First-principles data

LuSbI6 [C2, no. 5] by r²SCAN+D3(BJ) → electron effective mass 1.06 m₀
CaMg2P2 [P-3m1, no. 164], -1.2% uniaxial strain along [0001] by GGA-PBEsol → V/N 21 Å³ per atom
LiAgZnGeTe4 [I-4, no. 82] by GGA-PBEsol → polycrystalline transverse sound velocity 1.592 km s⁻¹, Debye temperature from elastic wave velocities 172.9 K
Sr3CaMg2 [P4/mmm] by GGA-PBEsol → formation energy 0.0 eV/atom
Zn4Ag4Ge [I4/mmm, no. 139] by GGA-PBEsol → V/N 16 Å³ per atom
Mg5Y3 [I4/mmm, no. 139] by PET-OMAD-S (machine-learned potential) → VRH shear modulus G 19.00 GPa, VRH-averaged elastic modulus E 49.11 GPa, second-order elastic constant C11 78.53 GPa, second-order elastic constant C12 2.73 GPa, second-order elastic constant C13 36.38 GPa, second-order elastic constant C33 46.42 GPa
ScMoCr4 [F-43m] by r²SCAN → minimum optical phonon frequency ω_min at the Γ point (imaginary modes negative) 187.7 1/cm
ordered Zn0.8Hg0.2S [R3m, no. 160] by GW (G0W0 from r²SCAN) → calculated energy band gap 1.9 eV
WSSe [P3m1] by GFN1-xTB (tight binding) (remark: doubtful: it relaxed to a cell whose proportions differ from the given one's by over 8%; without LO-TO splitting) → ω_max(Γ) 442 1/cm; vs expt.: WSSe (P3m1): highest zone-centre phonon = 422 cm⁻¹ (film, 1 layer, 10 K, Raman)
CaPt2SiGe [I4mm] by HISS → N(E) within ~0.2 eV of E_F 0.389 states/eV per atom
Y5Sc3O4 [C2] by r²SCAN+D3(BJ)-ATM → V/N 18 Å³ per atom
Ru2NiGa [P4/mmm] by PET-OMat-S (machine-learned potential) → bulk modulus 223 GPa